Computed values

[CHGNet 0.3.0 (machine-learned potential)] HfTiSi2 (Pmc21), +0.75% biaxial strain in the (001) plane: volume = 16.2 A^3/atom
[PET-OMat-S (machine-learned potential)] ZnCdSi2O6 (#8), +0.75% (010) biaxial strain: volume = 10.1 A^3/atom
[PBEsol+D3] ordered Mg0.4Zn0.6O (#160), -3% [0001] uniaxial strain: volume = 11.6 A^3/atom
[PET-OMat-S (machine-learned potential)] KMgBi (#129): volume = 34.8 A^3/atom
[DFT-PBEsol] Co2Ni2As3P (Pmm2), at 20 GPa: volume = 12.0 A^3/atom
[WC] zinc-blende boron phosphide: volume = 11.6 A^3/atom; vs experimental value: volume 11.77 Å³/atom (diffraction)
[DFT-PBEsol] NiCu (#187): volume = 10.8 A^3/atom
[PET-MAD-S 1.6 (machine-learned potential)] Na5AgF6 (#10): volume = 12.7 A^3/atom
[PET-OMat-S (machine-learned potential)] ScAgTi2O6 (#121): volume = 11.1 A^3/atom
[r2SCAN+rVV10] SnPt2S6 (#164): volume = 20.1 A^3/atom
[PBE+D3(BJ)] WMoS3Te (P3m1), +1.5% biaxial strain in the (0001) plane: volume = 19.2 A^3/atom
[DFT (LDA)] SrAl2ZrO6 (#121): volume = 9.8 A^3/atom
[DFT-PBE] Mg14SiBi (#38): volume = 22.7 A^3/atom
[DFT-PBE] SnGeSi (#44): volume = 26.5 A^3/atom
[DFT-PBE] R-manganese dioxide: volume = 10.2 A^3/atom; vs experimental value: volume 9.87 Å³/atom (diffraction)
[PET-OMat-S+D3(BJ) (machine-learned potential)] ZrO2 (zirconium dioxide) (#137): volume = 11.3 A^3/atom; vs experimental value: volume 11.13 Å³/atom (diffraction)
[DFT-PBEsol] Cd6SSe2Te3 (P3m1): volume = 30.5 A^3/atom
[rev-vdW-DF2] Ge2SiC3 (#156): volume = 12.3 A^3/atom
[SevenNet-0 (machine-learned potential)] In2GaSbAs2 (#44): volume = 29.7 A^3/atom
[DFT-PBEsol] CaF2-type cobalt disilicide, -1% (001) biaxial strain: volume = 12.4 A^3/atom; vs experimental value: unstrained CoSi2 (Fm-3m): volume 12.87 Å³/atom (diffraction)
[PBE+U] Rb3Mn2VO8 (#164): volume = 16.2 A^3/atom
[LAK] TiNbSi2 (#65): volume = 15.6 A^3/atom
[DFT-PBEsol] NiCo2TiAl2 (#115): volume = 14.3 A^3/atom
[DFT-PBE] NiZrP2 (P4/nmm): volume = 14.6 A^3/atom